* RhPd4Zn5 (P4/mmm, No. 123): r2SCAN meta-GGA modulus of elasticity in shear 34 GPa, tensile modulus 96 GPa
* UHf2Mo2 (R-3m, No. 166): DFT (PBE) cell volume per atom 19.5 Å³ per atom
* BaHo2NiO5 (Immm, No. 71): DFT (PBE) bulk modulus B0 136 GPa
* lutetium oxide iodide (Pmmn, No. 59): HSE06 hybrid DFT calculated band gap Eg 4.29 eV
* Ca3SeS2 (P-3m1, No. 164): r2SCAN meta-GGA magnetic moment per atom 0.00 μ_B/atom
* Rb2CuBr6 (C2/c, No. 15): r2SCAN meta-GGA maximum local magnetic moment 0.49 μB, magnetisation μ0M 0.00 T, lowest energy among non-FM spin configurations, referenced to FM -2 meV per magnetic atom
* Cu2HfN2 (P-3m1): HSE06 hybrid DFT calculated band gap Eg 0.47 eV
* V3IrC (Pm-3m, No. 221): r2SCAN meta-GGA maximum local magnetic moment 0.38 μB, magnetisation μ0M 0.28 T, spin polarization ratio at the Fermi energy (absolute value) 20 %, lowest energy among non-FM spin configurations, referenced to FM 0.3 meV per magnetic atom
* Li5Tl3Br12 (P-1, No. 2): r²SCAN+rVV10 magnetic moment per atom 0.00 μ_B/atom
* Ba3CeNiO6 (R-3c, No. 167): r2SCAN meta-GGA cell volume per atom 16.3 Å³ per atom
* Cs6AuSbTe (Imm2): HSE06 hybrid DFT calculated band gap Eg 0.93 eV
* MoIr (P4/mmm): r2SCAN meta-GGA formation energy per atom -0.32 eV/atom
* Li2Sn (P-3m1, No. 164): r2SCAN meta-GGA magnetic moment per atom 0.00 μ_B/atom
* MgTiSeCl3 (P3m1, No. 156): r²SCAN+U+rVV10 E_compound − E_competing phases 28 meV/atom
* Cs2NaP7 (P1): HSEsol calculated band gap Eg 2.34 eV
* LiBe5 (F-43m): r2SCAN meta-GGA crystal density 1.61 g/cm³, energy of cohesion 3.37 eV/atom, DOS(EF) 0.259 per eV per atom
* LiBeF3 (C2): r2SCAN meta-GGA cell volume per atom 11.5 Å³ per atom
* CuVF6 (P-1, No. 2): r²SCAN+U formation energy per atom -2.58 eV/atom
* TaW4SiB2 (I4/mcm, No. 140): DFT (PBE) formation energy per atom -0.35 eV/atom
* NaEuAlNbO6 (Cm, No. 8): r2SCAN meta-GGA formation energy per atom -2.97 eV/atom
* EuRhAsH (P4/nmm, No. 129): r2SCAN meta-GGA magnetic moment per atom 0.00 μ_B/atom
* YScSi3 (Fmmm): r2SCAN meta-GGA magnetic moment per atom 0.00 μ_B/atom
* cobaltous chromate (I-4, No. 82): r²SCAN+U cell volume per atom 20.0 Å³ per atom; vs measured: CoCrO4 (Cmcm): volume = 11.92 Å³/atom (diffraction)
* Tl2HfF6 (P-3m1): r²SCAN0 calculated Eg^dir 7.28 eV, crystal density 7.46 g/cm³, E_compound − E_competing phases 12 meV/atom
* Zr6NiSb2 (P-62m, No. 189): r2SCAN meta-GGA formation energy per atom -0.65 eV/atom
* cubic perovskite AgNiF3: r2SCAN meta-GGA magnetic moment per atom 0.00 μ_B/atom
* sodium lanthanum disulfide (R-3m, No. 166): HSEsol calculated Eg^dir 3.77 eV, crystal density 3.77 g/cm³, E_compound − E_competing phases -38 meV/atom
* Ca12La (I4/m, No. 87): DFT (PBE) crystal density 1.89 g/cm³, E_compound − E_competing phases 31 meV/atom, energy of cohesion 2.06 eV/atom, DOS(EF) 1.62 per eV per atom
* SrLaO2Br (Cmmm): r²SCAN+D3 calculated Eg^dir 3.73 eV
* common salt (P42/mnm, No. 136): DFT (PBE) magnetic moment per atom 0.00 μ_B/atom
* gadolinium oxide hydroxide (Pnma, No. 62): r2SCAN meta-GGA cell volume per atom 10.2 Å³ per atom
* EuInBS4 (Cc, No. 9): r²SCAN+rVV10 cell volume per atom 22.1 Å³ per atom